1. ordered Ge0.75Si0.25 in P3m1, arsenic replacing silicon (AsSi) (site 1 of 4), 1 in 12: DFT (r2SCAN) (remark: doubtful) M_tot per cell 0.250 Bohr magnetons, max. atomic spin moment ms 0.023 Bohr magnetons
2. CuY3 in P4/mmm: DFT-LDA DOS within ~0.2 eV of EF 1.372 states/eV per atom, average electron speed at the Fermi level 2.411 10⁵ m/s
3. MnP-type PtSi, rhodium replacing platinum (RhPt), 12.5% Rh: DFT (r2SCAN) DOS within ~0.4 eV of EF 0.217 states/eV per atom
4. FrICl2(10-10) in R-3m, 10.9 Å film: hybrid DFT (HSE06) valence band maximum below the vacuum level 6.60 eV
5. ordered PbSn2S2Te0.5Se0.5 in Cm: DFT (r2SCAN) length of lattice vector a 6.331 Å, b lattice parameter 18.19 Å, cell parameter along the c axis 12.42 Å, calculated density 5.684 g/cm³, average nearest-neighbor distance ⟨dNN⟩ 2.732 Å, conventional unit-cell parameter β 90.09 degrees
6. PtPd3 in P-6m2, Ir substituting for Pt, 1 in 9: DFT (r2SCAN) DOS within ~0.4 eV of EF 1.648 states/eV per atom
7. AlRh2Sc3 in P4/mmm: HISS calculated bandgap 0.00 eV
8. Nb2CoAl3 in P63/mmc, (10-10) surface, 4.4 Å film: WC magnetic moment per atom 0.10 μ_B/atom
9. ordered In0.2Ga0.8P(11-20) in R3m, 3.9 Å film: MACE-MPA-0+D3(BJ) (machine-learned potential) surface energy 0.83 J/m2
10. RuCs4O4 in I4/m: BEEF-vdW (remark: not the ground state) magnetic moment per atom 0.22 μ_B/atom
11. PtCoFe(110) in I4mm, 3.8 Å film: PBEsol+SOC magnetic moment per atom 1.76 μ_B/atom
12. Ga3NP2 in Imm2, (010) surface, 21.9 Å film: hybrid DFT (HSE06) calculated bandgap 1.13 eV
13. HgCdBeS3(11-20) in P3m1, 5.8 Å film: DFT-LDA E_vac − E_CBM 4.45 eV
14. tetradymite-type Sb2SeTe2 in R-3m: rVV10 (remark: doubtful: the k-points may have missed a band edge, or a crossing of bands) calculated HOMO-LUMO gap 0.135 eV
15. YLaNa2S4 in P2/m: DFT (r2SCAN) enthalpy of formation -2.15 eV/atom
16. SnNiAuIn(010) in C2/m, 6.2 Å film: DFT (r2SCAN) work function 4.47 eV
17. orthorhombic Cu2GeSe3: DFT (r2SCAN) length of lattice vector a 3.986 Å, b lattice parameter 11.72 Å, cell parameter along the c axis 5.538 Å [experiment: a = 11.854, b = 3.954, c = 5.489 Å (polycrystal, 295 K, powder X-ray diffraction, on the paper's own axes)]
18. CuIr2Sr2Si3 in Amm2, neutral copper-on-silicon antisite defect (CuSi) (next to 4 Ir and 1 Si), 32-atom cell, from the pure elements: MACE-MPA-0 (machine-learned potential) defect formation enthalpy ΔHf 2.12 eV
19. BiPd4Pt, (010) surface slab, about 8 Å thick (on the ordered crystal's own axes): WC DOS within ~0.2 eV of EF 0.961 states/eV per atom
20. Sr2CuO3 in Immm, Mg substituting for Cu, 1 in 5: hybrid DFT (HSE06) DOS within ~0.4 eV of EF 0.065 states/eV per atom
21. ordered HfSe1.2Te0.8, bismuth replacing tellurium (BiTe) (site 3 of 4) in a sheet, 1 in 8: DFT (PBEsol) length of lattice vector a 3.753 Å, b lattice parameter 16.46 Å, thickness between the outermost atoms 3.932 Å, average bond length at the dopant site (3 nearest neighbors) 2.976 Å, change in the in-plane area per atom -0.149 %
22. UGe3(111) in Pm-3m, 4.8 Å film: DFT (r2SCAN) surface energy 1.31 J/m2
23. NiBi2 in Pa-3: MACE-MPA-0 (machine-learned potential) bulk modulus B 61 GPa
24. Ti4SiCN in Cmc21: PET-OMAD-S (machine-learned potential) cell volume per atom 12.1 Å3/atom